DFT results

- CuGa5Se8 [P-42m], neutral Ga vacancy (site 2 of 2), 28-atom cell: DFT (PBEsol) theoretical maximum gap around the Fermi energy 0.764 eV, theoretical highest occupied to lowest unoccupied eigenvalue gap 0.000 eV
- InGaS2, two-dimensional (2D) nanosheet: HSE06 hybrid DFT theoretical maximum gap around the Fermi energy 2.724 eV, theoretical highest occupied to lowest unoccupied eigenvalue gap 2.724 eV
- HInO2 [Pmn21, no. 31]: HSE06+D3(BJ) theoretical maximum gap around the Fermi energy 3.258 eV, theoretical highest occupied to lowest unoccupied eigenvalue gap 3.258 eV; vs lab value: optical gap 3.7 eV (at an unstated temperature, by diffuse reflectance, on a powder)
- Mg2OsH6 [Fm-3m]: PBEsol0 theoretical maximum gap around the Fermi energy 5.322 eV, theoretical highest occupied to lowest unoccupied eigenvalue gap 5.322 eV
- MgGeN2 [P3m1], neutral Mg vacancy, under -2.25% of biaxial strain in the (0001) plane (on the ordered crystal's own axes), 36-atom cell: HSE06@PBE theoretical maximum gap around the Fermi energy 1.360 eV, theoretical highest occupied to lowest unoccupied eigenvalue gap 1.360 eV, net magnetic moment of the simulation cell (spin only) 2 μ_B, largest atomic spin magnetic moment 0.208 μ_B; vs lab value: MgGeN2 (Pna21): band gap 4.28 eV (film, optical transmittance)
- Cd2Zn3S5 [Cm, no. 8]: DFT (PBEsol) theoretical maximum gap around the Fermi energy 1.349 eV, theoretical highest occupied to lowest unoccupied eigenvalue gap 1.349 eV
- Mg2SSe [R3m, no. 160], neutral H interstitial, periodic cell with 32 atoms: DFT (PBEsol) (remark: doubtful) theoretical maximum gap around the Fermi energy 0.991 eV
- TiSiC2 [R3m, no. 160], C-site P (next to 3 Si and 1 Ti), x_P = 12.5%: TPSS theoretical maximum gap around the Fermi energy 1.032 eV, theoretical highest occupied to lowest unoccupied eigenvalue gap 0.000 eV
- InAl5P2As4 [Pmm2, no. 25], P-site Si (next to 4 Al), 1 in every 4 substituted: DFT (PBEsol) theoretical maximum gap around the Fermi energy 0.868 eV, theoretical highest occupied to lowest unoccupied eigenvalue gap 0.000 eV
- cubic SrTiO3 [Pm-3m, no. 221], Ti-site Nb, 1 in every 8 substituted: PBEsol+U theoretical maximum gap around the Fermi energy 2.134 eV, theoretical highest occupied to lowest unoccupied eigenvalue gap 0.000 eV; vs lab value: undoped SrTiO3 (perovskite, Pm-3m): band gap 3.3 eV
- Li3BS3 [Pnma, no. 62], neutral missing Li atom (site 2 of 2), periodic cell with 28 atoms: WC theoretical maximum gap around the Fermi energy 2.757 eV, theoretical highest occupied to lowest unoccupied eigenvalue gap 0.000 eV
- LaYTa2O8 [P2, no. 3], Ta-site W (site 1 of 2), 1 in every 4 substituted: HSE06@PBE theoretical maximum gap around the Fermi energy 3.424 eV, theoretical highest occupied to lowest unoccupied eigenvalue gap 1.718 eV, net magnetic moment of the simulation cell (spin only) 1 μ_B, largest atomic spin magnetic moment 0.627 μ_B
- GaAl3N4 [Pm, no. 6]: HSEsol theoretical maximum gap around the Fermi energy 4.820 eV, theoretical highest occupied to lowest unoccupied eigenvalue gap 4.820 eV; vs lab value: Al0.75Ga0.25N (alloy, wurtzite, P63mc): band gap 5.25 eV (film, 300 K, deep-UV photoluminescence)
- InGaTe2, two-dimensional (2D) nanosheet: HSE06@PBE theoretical maximum gap around the Fermi energy 1.928 eV, theoretical highest occupied to lowest unoccupied eigenvalue gap 1.928 eV
- Mg2SnSiN4 [Pc]: DFT (PBEsol) theoretical maximum gap around the Fermi energy 2.212 eV, theoretical highest occupied to lowest unoccupied eigenvalue gap 2.212 eV
- Ga5P4As [Cm], neutral As-on-P antisite (site 3 of 4), 30-atom cell: PBE0@PBE theoretical maximum gap around the Fermi energy 2.768 eV, theoretical highest occupied to lowest unoccupied eigenvalue gap 2.768 eV; vs lab value: undoped Ga5P4As (alloy, F-43m): band gap 2.2 eV (300 K)
- GeSi5N8 [Pm]: DFT (PBE) theoretical maximum gap around the Fermi energy 4.047 eV, theoretical highest occupied to lowest unoccupied eigenvalue gap 4.047 eV
- defect chalcopyrite CdGa2S4 [I-4, no. 82]: PBE0@PBE theoretical maximum gap around the Fermi energy 3.707 eV, theoretical highest occupied to lowest unoccupied eigenvalue gap 3.707 eV; vs lab value: band gap 3.44 eV (defect chalcopyrite, 298 K)
- MgCd2ZnO4 [P3m1, no. 156]: HSE06 hybrid DFT theoretical maximum gap around the Fermi energy 1.792 eV, theoretical highest occupied to lowest unoccupied eigenvalue gap 1.792 eV
- rhombohedral AlF3, neutral H interstitial, periodic cell with 32 atoms: HSE06@PBE theoretical maximum gap around the Fermi energy 5.515 eV, theoretical highest occupied to lowest unoccupied eigenvalue gap 5.515 eV, net magnetic moment of the simulation cell (spin only) 1 μ_B, largest atomic spin magnetic moment 0.274 μ_B; vs lab value: undoped AlF3 (R-3c): band gap 11.0 eV (approximate value)
- GaInN2 [R-3m]: DFT-LDA theoretical maximum gap around the Fermi energy 0.301 eV, theoretical highest occupied to lowest unoccupied eigenvalue gap 0.301 eV; vs lab value: In0.5Ga0.5N (alloy, wurtzite, P63mc): band gap 1.75 eV (film, 295 K, optical absorption)
- ZrTi3O8 [P1], neutral O vacancy (site 8 of 8), 24-atom cell: DFT (PBE) theoretical maximum gap around the Fermi energy 2.190 eV, theoretical highest occupied to lowest unoccupied eigenvalue gap 0.314 eV
- HfSTe, two-dimensional (2D) nanosheet, +2% in-plane biaxial strain: HSEsol theoretical maximum gap around the Fermi energy 0.659 eV, theoretical highest occupied to lowest unoccupied eigenvalue gap 0.659 eV
- LiCl [Immm], neutral Cl interstitial, under +1.5% of biaxial strain in the (110) plane, 54-atom cell: MS2 theoretical maximum gap around the Fermi energy 4.572 eV, theoretical highest occupied to lowest unoccupied eigenvalue gap 0.000 eV; vs lab value: undoped LiCl (Fm-3m): band gap 9.4 eV
- GaAlN2 [P3m1, no. 156], neutral Ga self-interstitial, periodic cell with 32 atoms: DFT (PBE) (remark: doubtful: the moment doesn't fit the electron count, so bands are partly filled on this k-mesh) theoretical maximum gap around the Fermi energy 0.936 eV, theoretical highest occupied to lowest unoccupied eigenvalue gap 0.000 eV
- Sn3GeO8 [Pmmm, no. 47], neutral missing O atom (site 4 of 4), periodic cell with 24 atoms: PW91 theoretical maximum gap around the Fermi energy 1.145 eV, theoretical highest occupied to lowest unoccupied eigenvalue gap 1.145 eV
- Al2SbAs [P-4m2, no. 115]: SCAN theoretical maximum gap around the Fermi energy 1.019 eV, theoretical highest occupied to lowest unoccupied eigenvalue gap 1.019 eV
- Al7SnTe2Se2S4 [Cm], far pair: PBE+D3(BJ) theoretical maximum gap around the Fermi energy 0.413 eV, theoretical highest occupied to lowest unoccupied eigenvalue gap 0.413 eV
- MgZnAl4O8 [F-43m], neutral Al vacancy, 28-atom cell: DFT (PBE) theoretical maximum gap around the Fermi energy 3.605 eV, theoretical highest occupied to lowest unoccupied eigenvalue gap 0.000 eV
- Ba2CoO4 [Pnma, no. 62], Co-site Pt, 1 in every 4 substituted: r2SCAN meta-GGA (remark: not the ground state; doubtful: the moment doesn't fit the electron count, so bands are partly filled on this k-mesh) theoretical maximum gap around the Fermi energy 0.356 eV, theoretical highest occupied to lowest unoccupied eigenvalue gap 0.000 eV
- Pd3P2S8 [P-3m1, no. 164], P-site As, 1 in every 4 substituted: DFT-LDA theoretical maximum gap around the Fermi energy 1.295 eV, theoretical highest occupied to lowest unoccupied eigenvalue gap 1.295 eV; vs lab value: undoped Pd3P2S8 (P-3m1): band gap 2.2 eV
- SnSiO4 [P-421m, no. 113]: r2SCAN meta-GGA theoretical maximum gap around the Fermi energy 2.852 eV, theoretical highest occupied to lowest unoccupied eigenvalue gap 2.852 eV